Formula, Symmetry, Functional, Volume [Å³ per atom], experiment
NbRuWTe6, Pmn2_1, r²SCAN+rVV10, 26, -
LiCuFe3Se4, P-43m, r2SCAN, 21, -
KFeO2, P2_12_12_1, r²SCAN+U, 16, KFeO2 (Pbca): volume 15.55 Å³/atom (diffraction)
MgSnP2, Pmc2_1, r2SCAN, 25, -